{"formula": "RuPt5Ge2Si", "sg": "Pm", "case": "biaxially strained by -1% in the (100) plane", "xc": "PBEsol", "density of states within about 0.2 eV of the Fermi energy [states/eV per atom]": 0.556}
{"formula": "ZnCd3Se2Te2", "sg": "Cm", "case": "-3% [001] uniaxial strain", "xc": "r2SCAN", "calculated lowest direct band-gap energy E_dir [eV]": 1.062}
{"formula": "Zn4Hg2Se5Te", "sg": "P3m1", "xc": "SevenNet-l3i5 (machine-learned potential)", "V/N [Å^3/atom]": 27}
{"formula": "Nb2Cr2CN", "sg": "P4mm", "case": "-1.5% uniaxial strain along [100]", "xc": "PET-OMAD-S (machine-learned potential)", "energy difference ΔE with respect to the unstrained lattice [meV atom⁻¹]": 2.406, "uniaxial stress σ (positive in tension) [GPa]": -4.583}
{"formula": "Sr2CuCl4I2", "sg": "I4/mmm", "xc": "PBE", "V/N [Å^3/atom]": 35}
{"formula": "AgMo", "sg": "R-3m", "xc": "PBE", "density of states within about 0.2 eV of the Fermi energy [states/eV per atom]": 0.787, "relative total energy (Cmmm phase taken as zero) [meV atom⁻¹]": 6.55}
{"formula": "BaNiO3-type ZrBaSe3", "xc": "r2SCAN", "V/N [Å^3/atom]": 29}
{"formula": "ordered Al0.75In0.25N", "sg": "I4/mmm", "case": "+2.4% strain along the [001] axis, no transverse cell relaxation", "xc": "PBEsol", "⟨dNN⟩ [Å]": 2.082, "shortest In–neighbor distance in the first coordination shell [Å]": 2.132, "maximum distance from In to its first-shell neighbors [Å]": 2.297}
{"formula": "WO2Cl", "sg": "P4/mmm", "case": "biaxially strained by -0.8% in the (001) plane", "xc": "LDA", "density of states within about 0.2 eV of the Fermi energy [states/eV per atom]": 0.336, "average electron speed at the Fermi level [10⁵ m/s]": 6.422, "energy difference ΔE with respect to the unstrained lattice [meV atom⁻¹]": 4.176, "direction-averaged in-plane stress σip (positive for tension) [GPa]": -4.996}
{"formula": "ordered Mg0.5Zn0.5O", "sg": "R-3m", "case": "+2% strain along the [0001] axis, no transverse cell relaxation", "xc": "PBEsol", "static dielectric constant κ": 18}
{"formula": "MoTa2C3", "sg": "I4/mmm", "xc": "optB88-vdW", "density of states within about 0.2 eV of the Fermi energy [states/eV per atom]": 0.381}
{"formula": "cassiterite (SnO2)", "xc": "LDA", "V/N [Å^3/atom]": 12, "lab value": "volume 11.92 Å³/atom (diffraction)"}
{"formula": "FeTeSe", "sg": "Pmn2_1", "xc": "PBE", "V/N [Å^3/atom]": 19}
{"formula": "MoTiTe4", "case": "sheet, +1% uniaxial strain along the shortest lattice vector", "xc": "PBEsol", "in-plane transverse strain [%]": 0.007}
{"formula": "CdCaS2O8", "sg": "Amm2", "case": "-1.2% [100] uniaxial strain", "xc": "PBEsol", "remark": "doubtful", "hole eff. mass (directional harmonic avg.) [m0]": 3.040}
{"formula": "MgGeO2", "sg": "C2/m", "xc": "vdW-DF-cx", "hole eff. mass (directional harmonic avg.) [m0]": 1.454}
{"formula": "SnGeO4", "sg": "Cmmm", "case": "+3% biaxial strain in the (001) plane", "xc": "SevenNet-l3i5 (machine-learned potential)", "frequency of the lowest Γ-point optical mode (negative values denote imaginary frequencies) [cm^-1]": 141.4}
{"formula": "W2Ta2Se5Te3", "sg": "P3m1", "xc": "PBE+D3(BJ)", "lattice constant a [Å]": 3.407, "c lattice constant [Å]": 26.29, "theoretical density [g/cm^3]": 9.466, "⟨dNN⟩ [Å]": 2.634, "shortest Se–neighbor distance in the first coordination shell [Å]": 2.547, "maximum distance from Se to its first-shell neighbors [Å]": 2.591}
{"formula": "L12 ZrAl3", "sg": "Pm-3m", "xc": "SCAN", "V/N [Å^3/atom]": 17, "lab value": "ZrAl3 (I4/mmm): volume 17.28 Å³/atom (diffraction)"}
{"formula": "Li3Fe3PtO8", "sg": "R-3m", "xc": "HSE06", "remark": "not the ground state", "magnetization M [μ_B/atom]": 1.0}
{"formula": "B2PN", "case": "sheet, under an in-plane biaxial strain of -1.5%", "xc": "r2SCAN", "energy difference ΔE with respect to the unstrained lattice [meV atom⁻¹]": 12.27, "mean in-plane stress (σxx + σyy)/2 (negative in compression) [N/m]": -3.933}
{"formula": "Ni5PtMn2", "sg": "Cmmm", "xc": "MACE-MPA-0 (machine-learned potential)", "K0 [GPa]": 192}
{"formula": "CoRh", "sg": "R-3m", "xc": "r2SCAN", "remark": "doubtful: it includes the strain energy of another functional's geometry", "formation enthalpy [eV per atom]": 0.0}
{"formula": "WZ AlAs", "case": "with the lattice vectors of GaAs", "xc": "SevenNet-0 (machine-learned potential)", "remark": "without LO-TO splitting", "top zone-centre optical mode [cm^-1]": 304, "lab value": "unstrained AlAs (zinc blende, F-43m): highest zone-centre phonon 363 cm⁻¹ (Raman)"}
{"formula": "ZrWS4", "sg": "P-6m2", "xc": "GFN1-xTB (tight binding)", "remark": "doubtful: it relaxed to a cell whose proportions differ from the given one's by over 8%", "K0 [GPa]": 58}
{"formula": "TiSi4C5", "sg": "R3m", "xc": "GFN1-xTB (tight binding)", "V/N [Å^3/atom]": 11}
{"formula": "As4P3Br3", "case": "sheet, uniaxial strain of +2.4% parallel to the shortest primitive vector, no Poisson relaxation", "xc": "HSE06@PBE", "calculated lowest direct band-gap energy E_dir [eV]": 1.402}
{"formula": "Lu2GdSmS6", "sg": "P2_1/m", "xc": "PBE+U", "formation enthalpy [eV per atom]": -2.4}
{"formula": "EuReSbBi", "sg": "I4/mmm", "xc": "PBE", "magnetization M [μ_B/atom]": 1.7}
{"formula": "Hf6TaNbC8", "sg": "C2/m", "case": "-3% biaxial strain in the (001) plane", "xc": "r2SCAN", "lattice constant a [Å]": 20.66, "cell length b [Å]": 3.147, "c lattice constant [Å]": 5.706, "theoretical density [g/cm^3]": 12.94, "⟨dNN⟩ [Å]": 2.240, "shortest Hf–neighbor distance in the first coordination shell [Å]": 2.252}
{"formula": "FePt2Ni4", "sg": "R-3m", "xc": "PBE", "magnetization M [μ_B/atom]": 0.9}
{"formula": "NaLiB2O4", "sg": "I-4", "case": "-3.6% uniaxial strain along [110]", "xc": "PBE", "conduction-band effective mass [m0]": 0.65}